DFT results

PBE+U predicts that SrV2Si2O8 (P-3) has a maximum atom-resolved spin moment of 1.880 μB.
GGA-PBE gives CrFe3O6 (R3) (+1% biaxial strain in the (0001) plane) a maximum atom-resolved spin moment of 3.484 μB, an energy relative to the unstrained structure of 2.036 meV atom⁻¹ and an average in-plane normal stress (+ tensile, − compressive) of 3.267 GPa.
PBE+U gives Na2NiV2F14 (C2/m, monoclinic) a maximum atom-resolved spin moment of 1.840 μB.
GGA-PBE predicts that α-chromia (-3% biaxial strain in the (0001) plane) has a maximum atom-resolved spin moment of 2.469 μB. Measurements on unstrained Cr2O3 (corundum, R-3c) find an ordered moment of 2.8 μB (for Cr, neutron diffraction).
PBE+U gives SrCuFeF6 (P-31c, trigonal) a maximum atom-resolved spin moment of 4.010 μB.
HSE06 gives BaMnSb2 (I4/mmm, tetragonal) (+1% biaxial strain in the (001) plane) a maximum atom-resolved spin moment of 4.331 μB. When BaMnSb2 (I4/mmm) is measured, the ordered moment is 3.95 μB (for Mn, at 4 K, by neutron diffraction, on a single crystal).
rSCAN gives VI2 (vanadium diiodide) (P-3m1, trigonal) a maximum atom-resolved spin moment of 2.566 μB.
r²SCAN gives CsNi2F7 (Cmmm, orthorhombic) a maximum atom-resolved spin moment of 2.100 μB.